Simulation summary

In experiments on Bi (R-3m), a = 4.546, c = 11.862 Å (rhombohedral, 298 K, hexagonal axes).
Task: estimate the vdW-DF3-opt2 result for rhombohedral Bi (R-3m).
Answer: lattice parameter a 4.566 Å and c 11.836 Å

Measurements on CsSnCl3 (Pm-3m) find a = 5.504 Å (diffraction).
Q: What does r2SCAN+D3 give for cubic CsSnCl₃ (Pm3̄m)?
A: The lattice parameter a is 5.535 Å.

Measurements on LiCl (Fm-3m) find a band gap of 9.4 eV.
Q: What does PBE0 give for rock-salt LiCl (Fm3̄m)?
A: The theoretical energy band gap is 8.5 eV.

In the lab, LiAl(PO4)(OH) (P-1) shows a refractive index of 1.6211 (at 589 nm, least principal value).
Task: estimate the PBE0 result for montebrasite (LiAl(PO₄)(OH)) (remark: of the electrons alone, at long wavelengths).
Answer: refractive index n 1.61 and birefringence magnitude 0.0292